DFT results

trigonal MoSiGe (P3212, no. 153) / PBEsol+DMFT / largest lasting moment of a d shell in the paramagnet: 0.000 μB / largest instantaneous moment of a d shell: 1.699 μB
orthorhombic SnCu2GeO6 (Pmm2, no. 25) / MS0 (remark: not the ground state; doubtful: it includes the strain energy of another functional's geometry) / energy of mixing from CuGeO3 and CuSnO3 in the Pmma structure: 37.03 meV/atom
monoclinic AgMo3 (P2/m, no. 10) / HSE12s (remark: without LO-TO splitting) / top optical phonon: 248 cm⁻¹
tetragonal AuIrHf4 (P4/mmm, no. 123), +3% axial strain in the [001] direction / DFT-HSE06 / volume: 19.9 Å³ per atom
InGaAl2O6 (R-3), -1% uniaxial strain along [0001] / DFT-PBEsol / lowest optical phonon at the zone centre (negative if imaginary): 121.0 cm⁻¹ / mean lattice thermal conductivity at 300 K: 9.240 W/(m K) / lattice thermal conductivity across the c axis at 300 K: 10.23 W/(m K) / lattice thermal conductivity along the c axis at 300 K: 7.265 W/(m K) / mean lattice thermal conductivity at 300 K with a single isotope of each element: 9.258 W/(m K)
tetragonal Au2Ni (I4/mmm, no. 139) / DFT-r2SCAN / lattice constant a: 2.890 Å / lattice constant c: 10.88 Å / density: 16.55 g/cm³ / mean distance to the nearest neighbour: 2.637 Å
monoclinic LiTa2 (P21/m, no. 11), at p = 20 GPa / DFT-HSE06 / calculated band gap: 0.00 eV
tetragonal Al2ZnSe4 (P-42m, no. 111), -0.75% axial strain in the [110] direction / HISS / calculated smallest direct gap: 3.594 eV / energy relative to the unstrained cell: 0.408 meV/atom / uniaxial stress, positive in tension: -0.738 GPa [experiment: unstrained Al2ZnSe4 (I-4): band gap = 3.52 eV (13 K, optical energy gap)]
orthorhombic Pd2Au3 (Immm, no. 71) / DFT-PBEsol / bulk modulus: 186 GPa
tetragonal NbAgKRbO4 (I-4, no. 82) / SCAN+rVV10 / volume: 19.7 Å³ per atom
orthorhombic Cu2SiS3 (Cmc21, no. 36), +2.25% biaxial strain parallel to (010), zero out-of-plane strain / DFT-PBEsol (remark: doubtful) / static permittivity: 11.3
CuAu-I-type PdMn / optB88-vdW (remark: not the ground state) / net moment: 2.20 μB per atom
tetragonal Ag4Se3 (I41/amd, no. 141) / DFT-r2SCAN / density: 5.709 g/cm³ / mean distance to the nearest neighbour: 2.506 Å / lattice constant a: 7.581 Å / lattice constant c: 13.53 Å / mean distance from the Se site to its 4 nearest neighbours: 2.541 Å
trigonal RhLiTe2 (P-3m1, no. 164) / PET-OMat-S (machine-learned potential) / lowest optical phonon at the zone centre (negative if imaginary): 129.3 cm⁻¹
BaNi3O4 (Cmmm) / optB86b-vdW (remark: doubtful: it includes the strain energy of another functional's geometry) / energy of formation: -1.37 eV per atom
orthorhombic InScY2N4 (Pmm2, no. 25) / DFT-PBEsol (remark: doubtful) / static permittivity: 89.3